First-principles data

Task: estimate the HSE06 result for HgSe (P42/mnm).
Answer: average volume per atom 31 Å3/atom
Experiment gives HgSe (F-43m) a volume of 28.07 Å³/atom (diffraction).

Task: estimate the HSEsol result for rhombohedral ordered Cd$_{0.75}$Zn$_{0.25}$Se (R3m, rhombohedral).
Answer: average volume per atom 26 Å3/atom

Q: What does AM05 give for orthorhombic VPd (Pmma, orthorhombic)?
A: The average volume per atom is 14 Å3/atom.

Task: estimate the r2SCAN result for tetragonal ScPd$_{4}$ZnGa$_{2}$ (P4/mmm, tetragonal).
Answer: average volume per atom 15 Å3/atom

Task: estimate the HISS result for monoclinic AgCuGa$_{2}$Te$_{3}$S (Cm, monoclinic) (ε$_{biax}$ = +3% in the (001) plane).
Answer: average volume per atom 27 Å3/atom

Q: What does r2SCAN+SOC give for tetragonal Ta$_{5}$W$_{3}$ (P4/mmm, tetragonal)?
A: The average volume per atom is 17 Å3/atom.

Task: estimate the PET-MAD-S 1.6 (machine-learned potential) result for tetragonal SrPbP (P4/nmm, tetragonal).
Answer: average volume per atom 30 Å3/atom

Q: What does MACE-MPA-0 (machine-learned potential) give for tetragonal BeZn$_{2}$CdSe$_{4}$ (P$\bar{4}$2m, tetragonal)?
A: The average volume per atom is 23 Å3/atom.

Task: estimate the r2SCAN result for monoclinic ordered Na$_{0.5}$Li$_{0.5}$MgI$_{3}$ (Cm, monoclinic).
Answer: average volume per atom 38 Å3/atom

Task: estimate the r2SCAN result for monoclinic As$_{2}$SO$_{6}$ (C2/c, monoclinic) (remark: doubtful: two programs disagree under PBEsol).
Answer: average volume per atom 14 Å3/atom
Experimentally, As2SO6 (P21212) has a volume of 14.12 Å³/atom (diffraction).

Q: What does r2SCAN give for monoclinic ordered Ga$_{0.75}$Al$_{0.25}$P$_{0.25}$Sb$_{0.75}$ (Cm, monoclinic) (ε$_{biax}$ = +1% in the (010) plane)?
A: The average volume per atom is 27 Å3/atom.

Q: What does HISS give for AgCd2GaS4 (Pmn21)?
A: The average volume per atom is 23 Å3/atom.
As measured, it has a volume of 23.30 Å³/atom (293 K, diffraction).

Task: estimate the BEEF-vdW result for Ag2Tl (Cm).
Answer: average volume per atom 23 Å3/atom

Q: What does r2SCAN give for orthorhombic In$_{2}$GaAl$_{3}$As$_{6}$ (C222, orthorhombic)?
A: The average volume per atom is 25 Å3/atom.

Q: What does r2SCAN+D3(BJ) give for zircon-type ZrSiO$_{4}$ (ε$_{biax}$ = +1.5% in the (110) plane)?
A: The average volume per atom is 11 Å3/atom.
Experimentally, unstrained ZrSiO4 (I41/amd) has a volume of 10.95 Å³/atom (diffraction).

Q: What does PET-OMat-S+D3(BJ) (machine-learned potential) give for SrAg2GeS3Se (P1)?
A: The average volume per atom is 23 Å3/atom.

Task: estimate the SCAN+rVV10 result for MgZnSe2 (P-4m2).
Answer: average volume per atom 24 Å3/atom

Q: What does optPBE-vdW give for MoAs2 (C2/m) (at 5 GPa)?
A: The average volume per atom is 17 Å3/atom.
Measurements on MoAs2 (C2) at ambient pressure find a volume of 16.77 Å³/atom (diffraction).

Task: estimate the PET-OMat-S (machine-learned potential) result for cubic Co$_{4}$Mn$_{3}$Fe (Im$\bar{3}$m, cubic).
Answer: average volume per atom 12 Å3/atom

Task: estimate the PET-OMat-S (machine-learned potential) result for L12 PtNi3 (Pm-3m) (+1.5% biaxial strain in the (001) plane).
Answer: average volume per atom 12 Å3/atom

Task: estimate the GFN1-xTB (tight binding) result for tetragonal AgIr$_{7}$ (P4/mmm, tetragonal).
Answer: average volume per atom 16 Å3/atom

Task: estimate the LDA result for trigonal CuAsS (P$\bar{3}$m1, trigonal) (ε$_{biax}$ = -2.4% in the (10$\bar{1}$0) plane).
Answer: average volume per atom 18 Å3/atom
Experiment gives unstrained CuAsS (Pnma) a volume of 19.35 Å³/atom (298 K, diffraction).

Q: What does PBEsol+D3 give for AuIn2 (Fm-3m)?
A: The average volume per atom is 23 Å3/atom.
Measurements on AuIn2 (Fm-3m) find a volume of 22.91 Å³/atom (diffraction).

Task: estimate the HSE06 result for tetragonal Cs$_{2}$MoF$_{5}$ (P4/mmm, tetragonal) (ε$_{biax}$ = -0.75% in the (001) plane) (remark: not the ground state).
Answer: average volume per atom 23 Å3/atom